{"compound": "TiTa5Al2C4", "space_group": "P-3m1, no. 164", "system": "vanadium at the Ta position (site 2 of 3), substitution level 1/20", "method": "GGA-PBEsol", "substitution energy [eV]": 0.25}
{"compound": "ordered In0.8Al0.2As0.1P0.1Sb0.8", "space_group": "C222, no. 21", "method": "r2SCAN meta-GGA", "energy of formation [eV/atom]": -0.25}
{"compound": "SrZnOTe (100) surface", "space_group": "Cmc2_1, no. 36", "system": "10.6 Å slab", "method": "r2SCAN meta-GGA", "surface energy [J/m2]": 0.53}
{"compound": "Ga2Al3N4P", "space_group": "I-4m2, no. 119", "system": "As at the N position (next to 4 Al), dopant: As, 25%", "method": "GGA-PBEsol", "theoretical gap between filled and empty levels [eV]": 0.000}
{"compound": "murdochite-type Mg6MnO8", "system": "Na at the Mg position, dopant: Na, 16.7%", "method": "r2SCAN meta-GGA", "theoretical widest gap near the Fermi level [eV]": 1.640, "theoretical gap between filled and empty levels [eV]": 0.000}
{"compound": "ilmenite-type MgGeO3 (10-11) surface", "space_group": "R-3, no. 148", "system": "12.3 Å slab", "method": "HSE06 hybrid DFT", "ionization energy [eV]": 7.06}
{"compound": "LiAgAl2Se4", "space_group": "I-42m", "system": "Cd substituting for Ag, 1 in 5", "method": "r2SCAN meta-GGA", "substitution energy [eV]": 0.97}
{"compound": "YPd4Sb2 (001) surface", "space_group": "P4_2/mnm, no. 136", "system": "4.3 Å slab", "method": "GGA-PBEsol", "theoretical band gap [eV]": 0.00}
{"compound": "NaSr4B3N6", "space_group": "Im-3m, no. 229", "method": "HISS", "volume [Å³/atom]": 15.2, "experiment": "volume 15.48 Å³/atom (diffraction)"}
{"compound": "ScRhCoIn (110) surface", "space_group": "F-43m, no. 216", "system": "8.8 Å slab", "method": "GGA-PBEsol", "surface energy [J/m2]": 1.73}
{"compound": "Na2Li2PbSb2 (0001) surface", "space_group": "R-3m, no. 166", "system": "8.4 Å slab", "method": "HISS+SOC", "theoretical band gap [eV]": 0.73}
{"compound": "Ti2CO", "system": "(110) film, about 8 Å thick, with V for the outermost Ti", "method": "GGA-PBEsol", "net moment [μB/atom]": 0.10}
{"compound": "V2WFe", "space_group": "Fm-3m, no. 225", "system": "neutral Fe vacancy defect, 32 atoms per supercell", "method": "r2SCAN meta-GGA", "remark": "doubtful: the average over energy may be far from the value at the Fermi level itself, and can even change the other way", "density of states within about 0.4 eV of the Fermi level [states/eV per atom]": 0.608}
{"compound": "Ba2Au5Ga", "space_group": "I4mm, no. 107", "method": "MACE-MPA-0 (machine-learned potential)", "remark": "without LO-TO splitting", "top optical phonon [cm-1]": 151}
{"compound": "BaAuGa2", "system": "(11-20) film, about 9 Å thick (on the ordered crystal's own axes)", "method": "r2SCAN meta-GGA", "work function [eV]": 3.06}
{"compound": "Bi5SbS4Te5", "space_group": "Cm, no. 8", "system": "nanosheet, N = 2 layers", "method": "PET-OMat-S+D3(BJ) (machine-learned potential)", "cleavage energy [J/m2]": 0.37}